Calculated properties

* Ga2AlInAs3Sb (Cm): DFT (r2SCAN) calculated electronic band gap 0.65 eV
* LaCo2Ga (R-3m): hybrid DFT (HSE06) calculated electronic band gap 0.00 eV
* Ba2BiTaO6 (C2/m), uniaxial strain ∥ [001]: +1%: HSEsol calculated electronic band gap 3.41 eV; vs experiment: Ba2BiTaO6 (R-3): band gap = 3.2 eV (film, 40 nm, optical absorption)
* Ga2BiSbS4 (P2): HSEsol calculated electronic band gap 0.00 eV
* NiZrO3 (R-3), under biaxial strain of +1.5% in the (10-10) plane: PBEsol+SOC calculated electronic band gap 0.98 eV
* Cs3RbO4 (C2): DD-RSH-CAM calculated electronic band gap 5.43 eV
* Zn4AsPN6 (Cm), +2% biaxial strain in the (010) plane: HSE03 calculated electronic band gap 2.97 eV
* Cu4Al (C2/m): DFT (PBEsol) calculated electronic band gap 0.00 eV
* ZnP2 (I4122): GW (G0W0 from PBEsol) calculated electronic band gap 1.45 eV; vs experiment: ZnP2 (P43212): band gap = 2.1 eV (single crystal, indirect gap)
* Sb2Se3 (Fdd2): hybrid DFT (HSE06) calculated electronic band gap 1.18 eV; vs experiment: Sb2Se3 (orthorhombic, Pnma): band gap = 1.2 eV (0 K, approximate)
* perovskite KTaO3, applied [001]–[110] shear of +1.2%: hybrid DFT (HSE06) calculated electronic band gap 3.55 eV; vs experiment: unstrained KTaO3 (Pm-3m): band gap = 3.4 eV
* Au5In (C2/m): hybrid DFT (HSE06) calculated electronic band gap 0.00 eV